{"formula": "Sr₃MgHF₇", "sg": "Amm2", "xc": "PBEsol", "atomic volume [Å^3/atom]": 14.5}
{"formula": "ThGa₂", "sg": "I4₁/amd", "case": "(001)-plane biaxial strain: +0.8%", "xc": "AM05", "atomic volume [Å^3/atom]": 21.7, "expt.": "unstrained ThGa2 (I41/amd): volume = 21.95 Å³/atom (diffraction)"}
{"formula": "fcc Au", "xc": "r2SCAN", "atomic volume [Å^3/atom]": 17.6, "expt.": "volume = 16.88 Å³/atom (293 K, diffraction)"}
{"formula": "YSc₂N₃", "sg": "P3̄m1", "xc": "MACE-MPA-0 (machine-learned potential)", "atomic volume [Å^3/atom]": 12.6}
{"formula": "Sn₂Si₄C₅Ge", "sg": "P3m1", "case": "(101̄0)-plane biaxial strain: +3.6%", "xc": "PBEsol", "atomic volume [Å^3/atom]": 14.3}
{"formula": "Mg10TlGa", "sg": "C2", "xc": "LAK", "atomic volume [Å^3/atom]": 22.0}
{"formula": "rutile SnO2", "sg": "P42/mnm", "xc": "MACE-MPA-0+D3(BJ) (machine-learned potential)", "atomic volume [Å^3/atom]": 12.3, "expt.": "volume = 11.91 Å³/atom (diffraction)"}
{"formula": "SnZnS₂", "sg": "P6̄m2", "case": "at a pressure of 1 GPa", "xc": "optB88-vdW", "atomic volume [Å^3/atom]": 26.5}
{"formula": "MgSnO₂", "sg": "P4mm", "xc": "PBE+D3(BJ)", "atomic volume [Å^3/atom]": 17.1}
{"formula": "CuHfN₂", "sg": "P3m1", "case": "-4.5% axial strain in the [0001] direction", "xc": "PET-MAD-S 1.6 (machine-learned potential)", "atomic volume [Å^3/atom]": 11.3}
{"formula": "LuYAl₂O₆", "sg": "I4̄2m", "xc": "SevenNet-0+D3(BJ) (machine-learned potential)", "atomic volume [Å^3/atom]": 10.0}
{"formula": "InGaNSb", "sg": "R3m", "xc": "PET-OMat-S (machine-learned potential)", "atomic volume [Å^3/atom]": 22.4}